Computed values

When CaCo15(CO3)16 in R-3, rhombohedral is calculated with r2SCAN+U, the maximum local moment m_max is 2.65 Bohr magnetons, the saturation magnetization is 0.05 T and the min(E_non-FM) − EFM is -6 meV per magnetic atom. When Ti3SbN in Pm-3m is calculated with r2SCAN, the maximum local moment m_max is 0.57 Bohr magnetons, the saturation magnetization is 0.46 T, the absolute DOS spin polarization at EF is 7 % and the min(E_non-FM) − EFM is 22 meV per magnetic atom. We ran r2SCAN+U on Bi16Ni7VO48 in C2/m, monoclinic (remark: the magnetic order is undecided) and found that its maximum local moment m_max is 1.70 Bohr magnetons, its saturation magnetization is 0.04 T, its absolute DOS spin polarization at EF is 1 % and its min(E_non-FM) − EFM is -13 meV per magnetic atom. We ran r2SCAN+rVV10 on Sc11Co4In9 in Cmmm and found that its maximum local moment m_max is 1.06 Bohr magnetons, its saturation magnetization is 0.00 T, its absolute DOS spin polarization at EF is 0.00 % and its min(E_non-FM) − EFM is -7 meV per magnetic atom. We ran r2SCAN on Zn3FeSn4P16O48 in P2, monoclinic (remark: the magnetic order is undecided) and found that its maximum local moment m_max is 3.43 Bohr magnetons, its saturation magnetization is 0.05 T and its min(E_non-FM) − EFM is 0.0 meV per magnetic atom. We ran r2SCAN on Ni5SiB in P4/mmm, tetragonal (remark: the magnetic order is undecided) and found that its maximum local moment m_max is 0.10 Bohr magnetons, its saturation magnetization is 0.07 T, its absolute DOS spin polarization at EF is 40 % and its min(E_non-FM) − EFM is 1 meV per magnetic atom. As measured, Sr2CoSi2O7 (P-421m) has an ordered moment of 2.86 μB (single crystal, for Co, 2.3 K, single-crystal neutron diffraction) and a saturation moment per atom of 0.2917 μB (single crystal, in a saturating field, 2 K, high-field magnetization up to 32 T). We ran r2SCAN on åkermanite-type Sr2CoSi2O7 and found that its maximum local moment m_max is 2.45 Bohr magnetons, its saturation magnetization is 0.00 T and its min(E_non-FM) − EFM is -6 meV per magnetic atom. We ran r2SCAN on Na7Sr8Mn8CoH48 in P1 (remark: the magnetic order is undecided) and found that its maximum local moment m_max is 1.75 Bohr magnetons, its saturation magnetization is 0.26 T and its min(E_non-FM) − EFM is 0.0 meV per magnetic atom. We ran HSEsol on Sr8Ca15VSb16 in Cm, monoclinic and found that its maximum local moment m_max is 2.66 Bohr magnetons and its saturation magnetization is 0.03 T. We ran r2SCAN on Y2MnOs3 in P63/mmc and found that its maximum local moment m_max is 3.40 Bohr magnetons, its saturation magnetization is 0.00 T, its absolute DOS spin polarization at EF is 0.00 % and its min(E_non-FM) − EFM is -60 meV per magnetic atom. When pyroxene NaGe2VO6 is calculated with r2SCAN+U, the maximum local moment m_max is 1.52 Bohr magnetons, the saturation magnetization is 0.00 T and the min(E_non-FM) − EFM is -3 meV per magnetic atom. When In7V8WO28 in C2, monoclinic is calculated with r2SCAN+U, the maximum local moment m_max is 1.30 Bohr magnetons, the saturation magnetization is 0.22 T and the min(E_non-FM) − EFM is 1 meV per magnetic atom. When Mg8Ir7VF48 in R-3, rhombohedral is calculated with r2SCAN (remark: the magnetic order is undecided), the maximum local moment m_max is 0.78 Bohr magnetons and the saturation magnetization is 0.06 T. We ran r2SCAN+U on Ni9O10 in P-1, triclinic (remark: the magnetic order is undecided) and found that its maximum local moment m_max is 1.66 Bohr magnetons, its saturation magnetization is 0.00 T and its min(E_non-FM) − EFM is -69 meV per magnetic atom. Experiment gives LuFeAl (MgZn2 type, P63/mmc) a saturation moment per atom of 0.033 μB. We ran r2SCAN on LuFeAl in Amm2, orthorhombic and found that its maximum local moment m_max is 2.69 Bohr magnetons, its saturation magnetization is 0.16 T, its absolute DOS spin polarization at EF is 14 % and its min(E_non-FM) − EFM is -6 meV per magnetic atom. We ran r2SCAN on Zr3Ti2Al3 in P6_3/mcm, hexagonal and found that its maximum local moment m_max is 0.59 Bohr magnetons, its saturation magnetization is 0.00 T, its absolute DOS spin polarization at EF is 0.00 % and its min(E_non-FM) − EFM is -5 meV per magnetic atom.